First-principles data

[HSE] triclinic GaAgCl3Br (P1), ε_[100] = -1%, uniaxial (remark: without LO-TO splitting): maximum zone-center phonon frequency (no LO-TO splitting) = 361 cm^-1
[GGA-PBEsol] orthorhombic Mg2GeO4 (magnesium orthogermanate) (Imma) (remark: without LO-TO splitting): maximum zone-center phonon frequency (no LO-TO splitting) = 773 cm^-1 [experiment: Mg2GeO4 (Fd-3m): highest zone-centre phonon = 777 cm⁻¹ (powder, Raman)]
[GGA-PBEsol] hexagonal SnLiN (P6_3mc) (remark: without LO-TO splitting): maximum zone-center phonon frequency (no LO-TO splitting) = 535 cm^-1
[PET-OMAD-S (machine-learned potential)] CuGePTe (R3m) (remark: without LO-TO splitting): maximum zone-center phonon frequency (no LO-TO splitting) = 343 cm^-1
[LDA] BaAs2Bi (C2/m) (remark: without LO-TO splitting): maximum zone-center phonon frequency (no LO-TO splitting) = 223 cm^-1
[HSEsol] tetragonal Ni2TaSi2 (I4/mmm) (remark: without LO-TO splitting): maximum zone-center phonon frequency (no LO-TO splitting) = 577 cm^-1
[PET-MAD-S 1.6 (machine-learned potential)] tetragonal ordered Cs0.5Na0.5HI2 (I422) (remark: without LO-TO splitting): maximum zone-center phonon frequency (no LO-TO splitting) = 834 cm^-1
[HSE] rhombohedral AgAuMgBa (R3m) (remark: without LO-TO splitting): maximum zone-center phonon frequency (no LO-TO splitting) = 233 cm^-1
[GGA-PBEsol] tetragonal AlAgSiS4 (I-4) (remark: without LO-TO splitting): maximum zone-center phonon frequency (no LO-TO splitting) = 507 cm^-1
[EAM (force field)] monoclinic Al2PdCuTa2 (C2/m) (remark: doubtful: it relaxed to a cell whose proportions differ from the given one's by over 8%; without LO-TO splitting): maximum zone-center phonon frequency (no LO-TO splitting) = 434 cm^-1
[CHGNet 0.3.0 (machine-learned potential)] L12 Mn3Ge (Pm-3m), +2.4% uniaxial strain along [001], other dimensions held (remark: without LO-TO splitting): maximum zone-center phonon frequency (no LO-TO splitting) = 175 cm^-1
[PET-OMAD-S (machine-learned potential)] monoclinic Zr4Ti2B3C (C2) (remark: without LO-TO splitting): maximum zone-center phonon frequency (no LO-TO splitting) = 571 cm^-1